DFT results

YZrAsSe [R3m] by r2SCAN → formation enthalpy -1.6 eV/atom
cubic Sc8Ru3Ir2 [Pm-3m] by PBE → formation enthalpy -0.6 eV/atom
Ta3Co3BeP2 [P-62m] by r2SCAN → calculated density 11.87 g/cm3, energy relative to competing phases 44 meV/atom, cohesive energy (E_coh) 5.99 eV/atom, DOS at EF 0.23 per eV per atom
cubic boron nitride, compare: structure by LDA → V0 (LDA) 5.74 Å³ per atom, formation energy in the local density approximation -1.560 eV/atom [experiment: volume 5.91 Å³/atom (diffraction), formation enthalpy -266.8 kJ/mol (cubic (c-BN), 298 K, fluorine combustion calorimetry)]